Formula & Symmetry & Method & Result & experiment \\
\hline
BaSi2O5 & Pnma & PBE+D3 & average volume per atom 15.1 Å³ per atom & volume 15.05 Å³/atom (diffraction) \\
LaRh & Cmcm & HSE06+D3 & lattice constant a 3.893 Å; b lattice parameter 10.904 Å; length of lattice vector c 4.130 Å & - \\